With PET-OMAD-S+D3(BJ) (machine-learned potential), we obtain for C₁₄H₁₄N₄O₄ in P-1, triclinic a mean atomic volume of 8.9 Å3/atom. As measured, C14H14N4O4 (P-1) has a volume of 9.93 Å³/atom (298 K, diffraction).